Calculated properties

## Se₅Sn₂Sr₄Te (C2/m)
DFT-PBEsol results
theoretical minimum direct band gap: 1.130 eV

## magnesium acetylide (P4₂/mnm), +1% biaxial strain in the (001) plane
DFT-r2SCAN results
theoretical minimum direct band gap: 3.302 eV

## alpha-cristobalite SiO2 (P41212), +3% uniaxial strain along [001], other dimensions held
DFT-PBEsol results
theoretical minimum direct band gap: 5.571 eV
experimental value: unstrained SiO2 (P42/mnm): optical gap = 8.75 eV (single crystal, 290 K, optical absorption threshold)

## BaBi₂Mn₂ (I4/mmm), at 1 GPa
DFT-HSE06 results
theoretical minimum direct band gap: 0.839 eV
largest atomic spin magnetic moment: 4.577 μ_B
experimental value: BaBi2Mn2 (ThCr2Si2-type, I4/mmm) at ambient pressure: ordered moment = 3.83 μB (single crystal, for Mn, 4 K, single-crystal neutron diffraction)

## Cd₂Te₅Zn₃ (I4̄m2)
DFT-HSE06 results
theoretical minimum direct band gap: 1.842 eV
experimental value: Cd0.4Zn0.6Te (alloy, zincblende, F-43m): optical gap = 1.7 eV (film, direct, thermally evaporated, annealed at 400 C in Ar, UV-VIS-NIR spectroscopy)

## PbSe₄Sr₃ (P4/mmm), +0.5% biaxial strain in the (001) plane
DFT-HSE06 results
theoretical minimum direct band gap: 1.804 eV

## BPSi₂ (I4̄2d)
PBEsol+D3 results
theoretical minimum direct band gap: 0.271 eV

## AlAs₂B₂P (Imm2), +1.2% uniaxial strain along [010]
HSEsol results
theoretical minimum direct band gap: 1.924 eV

## Cd₂Hg₂Se₅Zn (Cm), +1.5% biaxial strain in the (001) plane
DFT-HSE06 results
theoretical minimum direct band gap: 0.821 eV
strain energy: 2.487 meV/atom
average of the two in-plane principal stresses (tension taken as positive): 0.948 GPa

## As₂Ga₂In₅P₅ (R3m)
GW (G0W0 from PBE) results
theoretical minimum direct band gap: 0.850 eV

## RbPbSbCl6 (P312), at 1.5 GPa
r²SCANh results
theoretical minimum direct band gap: 3.785 eV

## BaAgBiSe3 (P21/m)
DFT-HSE06 results
theoretical minimum direct band gap: 1.589 eV